DFT results

With PBE, we obtain for Sc2AlGaO6 [R3] an atomic volume of 10.6 A^3/atom.
Calculations on a neutral vacancy on the N sublattice (site 1 of 5) in Hf₂N₅NbTi₂ [R3m] (supercell of 40 atoms) with PBEsol yield a DOS within ~0.4 eV of EF of 0.371 states/eV per atom.
Calculations on a neutral Si vacancy (site 2 of 3) in SiSn [P3m1] (24-atom cell) with revPBE yield a total magnetic moment per cell of 0.001 μ_B and a largest local spin magnetic moment μ_spin of 0.000 μ_B.
With PBEsol, we obtain for a neutral Li-on-In antisite in tetragonal lithium indium oxide ((001) biaxial strain ε = +1.2%, 32-atom cell, relative to the pure elements) an E_f of 3.13 eV.
With AM05, we obtain for a (010)-oriented surface of AsPSiZn [Cc] (d_slab = 7.7 Å) an ionization potential of 5.17 eV.
With PBEsol+D3, we obtain for rutile MgF2 [P42/mnm] a theoretical direct band gap of 6.711 eV. Measurements on MgF2 (P42/mnm) find a band gap of 12.0 eV.
With PBE, we obtain for Al [Fm-3m] a lattice parameter a of 4.043 Å, a volumetric mass density of 2.711 g/cm^3, a mean distance to the closest neighbouring atom of 2.859 Å and an average distance d_avg from Al to the 12 nearest atoms of 2.859 Å. Experimentally, it has a = 4.032 Å (extrapolated to 0 K) and a density of 2.698 g/cm³ (fcc, 298 K).
Calculations on a Co dopant on a Cu site in chalcopyrite copper gallium telluride [I4̄2d] (+1.6% biaxial strain in the (001) plane, 1/8 doping) with B3LYP yield a total magnetic moment per cell of 4 μ_B and a largest local spin magnetic moment μ_spin of 2.224 μ_B.
With WC, we obtain for the (010) surface of CrWB2 [Amm2] (9.1 Å film) (remark: doubtful) a DOS within ~0.2 eV of EF of 0.618 states/eV per atom.
With LDA, we obtain for CHfZr [Pmn2₁] a DOS within ~0.2 eV of EF of 0.676 states/eV per atom, a G_Hill of 89.14 GPa, a VRH-averaged elastic modulus E of 229.9 GPa, a Hill-averaged Poisson ratio of 0.289, a polycrystalline longitudinal sound velocity of 5.552 km s⁻¹ and a transverse elastic wave velocity in the polycrystal of 3.023 km s⁻¹.
Calculations on Al2ScGaO6 [Cm] with PBEsol yield a theoretical energy gap of 3.37 eV.
Calculations on SnCO4 [I-4] with PBE yield a lattice parameter a of 4.842 Å, a c-axis lattice parameter of 6.725 Å, a volumetric mass density of 4.101 g/cm^3, a mean distance to the closest neighbouring atom of 1.504 Å and a separation of the closest pair of atoms of 1.404 Å.
Calculations on the (11-20) surface of Li2HCl [R-3m] (5.0 Å film) with PBEsol yield a distance between the top and bottom atomic planes of the slab of 3.720 Å and a separation of the closest pair of atoms of 2.024 Å.
With rev-vdW-DF2, we obtain for Bi3SbS2Te3Se [Cm] a formation energy per atom of -0.29 eV atom⁻¹.
Calculations on the (11-20) surface of WC-type VN [P-6m2] (8.1 Å film) with LDA yield a DOS within ~0.2 eV of EF of 0.604 states/eV per atom.
With PBE, we obtain for a Hf dopant on a Ti site in titanium orthosilicate [C2] (1 in every 6 substituted) a theoretical largest energy gap near the Fermi level of 3.831 eV and a theoretical energy of the lowest unoccupied state relative to the highest occupied state of 3.831 eV.
With revPBE, we obtain for a Sb dopant on a Se site in rock-salt tin selenide [Fm3̄m] (25% Sb-doped) a theoretical largest energy gap near the Fermi level of 0.226 eV and a theoretical energy of the lowest unoccupied state relative to the highest occupied state of 0.000 eV. As measured, undoped SnSe (orthorhombic GeS type, Pnma) has a band gap of 0.9 eV.
Calculations on LaNbPb₂S₆ [Pmm2] with PBE (remark: doubtful: the gap is so narrow that the bands may be inverted) yield an effective mass of electrons of 0.38 m_e.
Calculations on Al₃InN₄ [P4̄3m] with revTPSS yield an atomic volume of 11.7 A^3/atom.
With SevenNet-0 (machine-learned potential), we obtain for Ag₃In₈Ni [P422] a B0 of 52 GPa.
With revPBE, we obtain for a neutral Te vacancy (next to 1 Cd and 3 Hg) in CdHg2Te3 [P3m1] (24-atom cell, from the pure elements) (remark: doubtful: it includes the strain energy of another functional's geometry) an E_f of 2.11 eV.
Calculations on Mn substituting for W (site 1 of 2) in W3MoSi8 [P2/m] (1 in 6) with PBEsol yield a substitution energy E_sub of 0.42 eV.
With PBEsol, we obtain for a (101)-oriented surface of titanium diantimonide [I4/mcm] (d_slab = 8.7 Å) a workfunction of 4.16 eV.
Calculations on copper indium telluride [P4̄m2] with PET-OMat-S+D3(BJ) (machine-learned potential) yield an atomic volume of 26.7 A^3/atom. Experiment gives CuInTe2 (I-42d) a volume of 29.33 Å³/atom (diffraction).